{"formula": "monoclinic ZrO2", "sg": "P21/c", "case": "+3% biaxial strain in the (001) plane, other dimensions held", "xc": "rigid-ion Morse (force field)", "strain energy [meV atom⁻¹]": 40.60, "average in-plane normal stress (+ tensile, − compressive) [GPa]": 17.15}
{"formula": "rhombohedral In2Ga2AlP5", "sg": "R3m", "xc": "PBE", "effective mass of electrons [mₑ]": 0.09}
{"formula": "Hf2ZrO6", "sg": "P-3m1", "case": "on the lattice of Hf2TiO6", "xc": "HSE03", "computed Eg^dir [eV]": 5.279}
{"formula": "tetragonal CaZrO2Se", "sg": "P4/mmm", "xc": "LDA", "ΔEf [eV per atom]": -2.72}
{"formula": "Zr2WMoS8", "sg": "Pm", "case": "+1% biaxial strain in the (001) plane", "xc": "PBE+D3(BJ)", "distance from zirconium to the furthest atom in its first coordination sphere [Å]": 2.611, "out-of-plane strain normal to (001) [%]": -0.503}
{"formula": "Sn2Si4C3Ge3", "sg": "P3m1", "xc": "LDA", "remark": "doubtful: it includes the strain energy of another functional's geometry", "ΔEf [eV per atom]": 0.17}
{"formula": "rhombohedral Ga4TeSe2S", "sg": "R3m", "xc": "LDA", "remark": "doubtful: it includes the strain energy of another functional's geometry", "ΔEf [eV per atom]": -0.48}
{"formula": "tetragonal AgSnAs", "sg": "P4_2/mmc", "xc": "PBEsol", "mass density [g/cm³]": 6.552, "mean nearest-neighbour (NN) spacing [Å]": 2.607, "lattice parameter along the a axis [Å]": 4.900, "length of lattice vector c [Å]": 6.364, "mean bond length between the Sn site and its 4 nearest neighbours [Å]": 2.921}
{"formula": "rhombohedral DyMn16Ir12", "sg": "R3m", "xc": "PBE", "lattice parameter along the a axis [Å]": 13.38, "length of lattice vector c [Å]": 8.251}
{"formula": "monoclinic TiWO5", "sg": "Pc", "case": "fixed HfWO5 cell", "xc": "PBE", "mean nearest-neighbour (NN) spacing [Å]": 1.810, "mean bond length between the Ti site and its 5 nearest neighbours [Å]": 2.024}
{"formula": "C14 Laves phase NbFe2", "sg": "P63/mmc", "xc": "PBE", "net magnetization [μB/atom]": 0.74}
{"formula": "rhombohedral Hf4WSi5", "sg": "R-3m", "case": "P = 12 GPa", "xc": "r2SCAN", "density of states N(E) averaged over approximately EF ± 0.2 eV [states/eV per atom]": 0.237}
{"formula": "orthorhombic LiCo2O4", "sg": "Imma", "xc": "PET-OMat-S (machine-learned potential)", "remark": "not the ground state", "bulk elastic modulus [GPa]": 121}
{"formula": "tetragonal PbSrHf2O6", "sg": "P4/mmm", "xc": "PBEsol", "average volume per atom [Å³/atom]": 14.0}
{"formula": "AgBiS2", "sg": "R-3m", "case": "+3.6% uniaxial strain along [11-20]", "xc": "PBEsol", "length of lattice vector c [Å]": 18.17, "mass density [g/cm³]": 7.390, "mean nearest-neighbour (NN) spacing [Å]": 2.696, "minimum first-shell coordination distance d_min of Bi [Å]": 2.823, "distance from bismuth to the furthest atom in its first coordination sphere [Å]": 2.844, "mean strain normal to the load axis [%]": -1.357, "expt.": "unstrained AgBiS2 (phase not stated): density 7.02 g/cm³ (300 K, X-ray density); unstrained AgBiS2 (β, matildite, R-3m): a = 4.07, c = 19.06 Å"}
{"formula": "monoclinic TlGa2AlP4", "sg": "Pm", "xc": "PBE", "computed electronic band gap [eV]": 0.70}
{"formula": "Ga2AlP3", "sg": "I-4m2", "case": "on the lattice of Ga2AlAs3", "xc": "HSE06@PBE", "computed Eg^dir [eV]": 2.005}
{"formula": "orthorhombic GeSc2Te4", "sg": "Cccm", "xc": "PBEsol", "average volume per atom [Å³/atom]": 28.1}
{"formula": "rock salt NaI", "xc": "MACE-MPA-0 (machine-learned potential)", "average volume per atom [Å³/atom]": 34.9, "expt.": "volume 33.90 Å³/atom (diffraction)"}
{"formula": "tetragonal Li2FeTe2", "sg": "P-4m2", "xc": "PBEsol", "remark": "not the ground state", "density of states N(E) averaged over approximately EF ± 0.2 eV [states/eV per atom]": 0.778, "DOS spin polarization near EF [%]": -98.03, "maximum local spin moment [Bohr magnetons]": 3.543}
{"formula": "NiAs-type TiSb", "sg": "P63/mmc", "case": "started as P63/mmc", "xc": "PET-OMAD-S (machine-learned potential)", "ΔEf [eV per atom]": -0.51, "expt.": "formation enthalpy -127 kJ/mol, or -0.656 eV per atom (give or take 0.025, at 298 K, by direct synthesis calorimetry)"}
{"formula": "rhombohedral K4NiAu6Ge2", "sg": "R-3m", "xc": "PBE", "ΔEf [eV per atom]": -0.29}
{"formula": "AgFeC2O6", "sg": "R-3", "xc": "PBE0", "remark": "not the ground state", "net magnetization [μB/atom]": 0.50}
{"formula": "InScSTe2", "case": "atomically thin sheet", "xc": "HSE06", "remark": "doubtful", "IP [eV]": 5.30}